Simulation summary

With PBEsol, we obtain for Zn5HgSe3Te3 (P3m1, #156) (at 1.5 GPa) a volume per atom of 25 Å^3/atom.

Calculations on In5Al3P4Sb4 (R3m, #160) (-0.8% biaxial strain in the (0001) plane) with PBEsol yield a volume per atom of 27 Å^3/atom.

With PBEsol, we obtain for Rb2Li2ZrS4 (C222) (C222 order with 50% unlike pairs) a volume per atom of 25 Å^3/atom.

With PBEsol, we obtain for cubic perovskite SrNbO3 (at 10 GPa) a volume per atom of 12 Å^3/atom. As measured, SrNbO3 (Pnma) at ambient pressure has a volume of 13.07 Å³/atom (diffraction).

With WC, we obtain for Al3Te2Se2 (C2/m) a volume per atom of 24 Å^3/atom.

Calculations on C10H16N4O4 (P21/c, #14) (at 3 GPa) with r2SCAN+D3(BJ) yield a volume per atom of 8 Å^3/atom. As measured, C10H16N4O4 (P21/c) at ambient pressure has a volume of 9.65 Å³/atom (diffraction).

With PBEsol, we obtain for Ti4In2Sn5Ge (Cm, #8) a volume per atom of 20 Å^3/atom.

With PBEsol, we obtain for HfCrN (P4/nmm) (+2% uniaxial strain along [001]) a volume per atom of 12 Å^3/atom.

Calculations on LiOsBr6 (R-3m, #166) (at 1 GPa) with r2SCAN yield a volume per atom of 33 Å^3/atom.

With mBEEF, we obtain for CrTl (Fd-3m, #227) a volume per atom of 21 Å^3/atom.

With r2SCAN+rVV10, we obtain for Nb4ZrFe5 (P4/mmm, #123) (at 6 GPa) a volume per atom of 14 Å^3/atom.

Calculations on AgCu (P4/mmm, #123) (-1.5% uniaxial strain along [110]) with PET-OMat-S (machine-learned potential) yield a volume per atom of 15 Å^3/atom.